First-principles data

crystal, space group, system, method, remark, result, observed
Ba₅SSe₄, #71, "P dopant on a Se site (PSe) (site 2 of 2), 1-in-20 replacement", HSE06 hybrid DFT, doubtful, calculated maximum gap around the Fermi energy 1.317 eV, -
Si₄C, #5, -, r2SCAN+rVV10, -, calculated maximum gap around the Fermi energy 0.696 eV; calculated energy gap between occupied and unoccupied states 0.696 eV, "Si0.8C0.2 (alloy, amorphous): band gap = 2.0 eV (film, plasma-deposited from SiH4 and C2H4)"
Mg₂Zn₆Sn₄SO₁₅, #8, -, HSE06 hybrid DFT, -, calculated maximum gap around the Fermi energy 2.651 eV; calculated energy gap between occupied and unoccupied states 2.651 eV, -
indium gallium zinc oxide, #160, "W dopant on a Ga site (WGa), 1-in-4 replacement", GAM, "doubtful: the moment doesn't fit the electron count, so bands are partly filled on this k-mesh", calculated maximum gap around the Fermi energy 1.341 eV; calculated energy gap between occupied and unoccupied states 0.000 eV, undoped InGaZnO4 (R-3m): band gap = 3.5 eV (single crystal)
cubic CsCdCl3, Pm-3m, -, PBE0, -, calculated maximum gap around the Fermi energy 3.585 eV; calculated energy gap between occupied and unoccupied states 3.585 eV, CsCdCl3 (P63/mmc): optical gap = 4.75 eV (optical absorption)
MgCd₅Te₆, #146, "Mn dopant on a Cd site (MnCd) (site 1 of 3), 1-in-10 replacement", DD-r2SCANH, -, calculated maximum gap around the Fermi energy 2.222 eV; calculated energy gap between occupied and unoccupied states 2.222 eV; total spin moment m_s of the cell 5 Bohr magnetons; largest single-site spin moment (m_max) 4.498 Bohr magnetons, -
Cd₅ZnS₄Te₂, #156, "P dopant on a Te site (PTe) (site 2 of 2), 1-in-8 replacement", M05, "doubtful: the run may have ended in a false, metastable or unconverged electronic or spin state", calculated maximum gap around the Fermi energy 0.808 eV; total spin moment m_s of the cell 0.000 Bohr magnetons; largest single-site spin moment (m_max) 0.000 Bohr magnetons, -
CsC₂O₂, #12, "neutral H interstitial (Hᵢ), 40-atom host supercell", HISS, -, calculated maximum gap around the Fermi energy 2.732 eV; calculated energy gap between occupied and unoccupied states 2.732 eV; total spin moment m_s of the cell 1 Bohr magnetons; largest single-site spin moment (m_max) 0.222 Bohr magnetons, -
CuAu-ordered copper aluminium disulphide, -, -, r2SCAN meta-GGA, -, calculated maximum gap around the Fermi energy 1.957 eV; calculated energy gap between occupied and unoccupied states 1.957 eV, "CuAlS2 (chalcopyrite, I-42d): band gap = 3.5 eV (direct)"
Li8TeSe3O16, P2, "neutral Li vacancy (site 2 of 5), 28-atom cell", r2SCAN meta-GGA, doubtful, calculated maximum gap around the Fermi energy 1.968 eV, -
Ag₂HgSiS₂Se₂, #5, -, HISS, -, calculated maximum gap around the Fermi energy 1.723 eV; calculated energy gap between occupied and unoccupied states 1.723 eV, -
Ti₃VO₈, #10, "S dopant on an O site (S_O) (site 4 of 4), 1-in-32 replacement", HSE06 hybrid DFT, -, calculated maximum gap around the Fermi energy 2.280 eV; calculated energy gap between occupied and unoccupied states 2.280 eV; total spin moment m_s of the cell 4 Bohr magnetons; largest single-site spin moment (m_max) 0.851 Bohr magnetons, -